- orthorhombic CdLuNO (space group Pmma), lattice fixed to that of MgLuNO: DD-RSH-CAM calculated Eg 2.37 eV
- RbKMgH4 (space group I4mm), at 5 GPa: HSE06 hybrid DFT calculated Eg 4.74 eV
- tetragonal SrPdCuGe2 (space group I-4m2), external pressure of 12 GPa: HSE06 hybrid DFT calculated Eg 0.00 eV
- rhombohedral VS2 (space group R3m): r2SCAN+rVV10 calculated Eg 0.00 eV
- 1T-TaSe2 (space group P-3m1), +1.6% strain along [11-20], no Poisson relaxation: BEEF-vdW calculated Eg 0.00 eV [experimental value: unstrained TaSe2 (P63/mmc): band gap 0 eV (a metal, no gap)]
- orthorhombic Ca2MgS3 (space group Immm): rev-vdW-DF2 calculated Eg 2.55 eV
- tetragonal In2SbN (space group P-4m2): DFT (PBEsol) calculated Eg 0.00 eV
- tetragonal MgAg2SiTe4 (space group I-42m): SCAN calculated Eg 0.88 eV
- rhombohedral Be2Cd3STe4 (space group R3m): HSE06 hybrid DFT calculated Eg 1.37 eV
- FrAu2CuSe2 (space group C2/m): TASK calculated Eg 2.38 eV
- Mg4RhNi (space group P4/mmm): HSE06 hybrid DFT calculated Eg 0.00 eV
- tetragonal MoPt3Zn2 (space group P4/mmm): PBEsol+DMFT calculated Eg 0.00 eV
- FePtNi10 (space group C2/m): HSE12 calculated Eg 0.00 eV
- tetragonal Hf3Nb5Ru4 (space group I4/mmm), +2% strain along [001], no Poisson relaxation: HSE06 hybrid DFT calculated Eg 0.00 eV
- cubic In3AlN4 (space group P-43m), +2% equibiaxial strain in (001): DFT (PBEsol) calculated Eg 0.37 eV
- orthorhombic IrPt2Cu (space group Pmmm): PBEsol+SOC calculated Eg 0.00 eV